HSE gives NbSi2C3 [Imm2] an electronic density of states near the Fermi level (within about 0.2 eV) of 0.299 states/eV per atom.
vdW-DF-cx predicts that the (0 1 0) surface of monoclinic Co1 Te1 Y3 [P2<sub>1</sub>/m, No. 11] (5.8 Å thick film) (remark: doubtful: it includes the strain energy of another functional's geometry) has a surface energy of 1.32 J m⁻².
SevenNet-l3i5 (machine-learned potential) predicts that rhombohedral Au9 Bi1 In3 Sb2 [R3, No. 146] (remark: doubtful: the cell and its end members may not have kept one structure) has an E<sub>mix</sub> (ref. Au<sub>3</sub>InBi and Au<sub>3</sub>InSb, both P3m1) of -3.778 meV/atom.
r²SCAN predicts that tetragonal Ba1 Mg2 Si2 [I4/mmm, No. 139] has a lattice constant a of 4.654 Å and a c lattice constant of 11.01 Å. As measured, Ba1 Mg2 Si2 (I4/mmm) has a = 4.65, c = 11.09 Å (ThCr2Si2 type).
r²SCAN predicts that orthorhombic Ag5 Pd1 [Cmmm, No. 65] has an electronic density of states near the Fermi level (within about 0.2 eV) of 0.249 states/eV per atom.
r²SCAN gives tetragonal C2 Ga1 In1 Sc4 Y2 [I4/mmm, No. 139] a volume of 20.0 Å^3/atom.
GGA-PBEsol gives the B<sub>i</sub><sup>0</sup> defect in tetragonal C2 Pt1 U2 [I4/mmm, No. 139] (periodic cell with 25 atoms) a greatest distance moved by any host atom of 0.409 Å.
r²SCAN gives tetragonal Bi1 Lu2 O2 [I4/mmm, No. 139] a lattice constant a of 3.791 Å, a c lattice constant of 13.22 Å, a crystallographic density D<sub>x</sub> of 10.33 g/cm3, a ⟨d<sub>NN</sub>⟩ of 2.441 Å and a minimum nearest-neighbour distance of 2.179 Å. In the lab, it shows a = 3.808 Å (powder).
r²SCAN predicts that monoclinic S6 Se2 Sn3 Ta1 [Pm, No. 6] (remark: doubtful: it includes the strain energy of another functional's geometry) has a heat of formation of -0.62 eV atom⁻¹.
MS-PBEl predicts that the (1 0 0) surface of monoclinic Co4 Ni1 [C2/m, No. 12] (3.5 Å thick film) (remark: doubtful: it includes the strain energy of another functional's geometry) has a surface energy of 2.55 J m⁻².
DFT-LDA predicts that the (1 1 0) surface of cubic Al1 Fe1 Mn1 Nb1 [F-43m, No. 216] (6.2 Å thick film) has a magnetization M of 0.50 μ_B/atom.
GGA-PBEsol predicts that monoclinic Bi1 Sc6 Se3 [P2<sub>1</sub>/m, No. 11] has a heat of formation of -1.14 eV atom⁻¹.
GGA-PBEsol predicts that the V<sub>Ti</sub><sup>0</sup> defect (14-fold site) in tetragonal Pd4 Ru1 Ti3 [P4/mmm, No. 123] (32-atom supercell, elemental reference states) has a formation enthalpy of 3.53 eV.
r²SCAN gives the (11-20) surface of Ag6InAl [R-3] (7.6 Å film) a ⟨d<sub>NN</sub>⟩ of 2.680 Å, a geometric slab thickness excluding atomic radii of 6.053 Å and a minimum nearest-neighbour distance of 2.570 Å.
HSE gives the N<sub>O</sub> defect (site 3 of 3) in trigonal Mg3 O14 P2 Pb3 Te1 [P321, No. 150] (sublattice concentration 1/28) a calculated widest gap in the density of states around E<sub>F</sub> of 2.448 eV, a calculated energy gap between occupied and unoccupied states of 2.448 eV, a total spin magnetic moment of the cell of 1 Bohr magnetons and a largest single-site spin moment (m<sub>max</sub>) of 0.575 Bohr magnetons. When undoped Mg3 O14 P2 Pb3 Te1 (trigonal, P321) is measured, the band gap is 4.96 eV.
r2SCAN+SOC predicts that monoclinic As2 Au4 Ba1 [C2/m, No. 12] has a heat of formation of -0.39 eV atom⁻¹.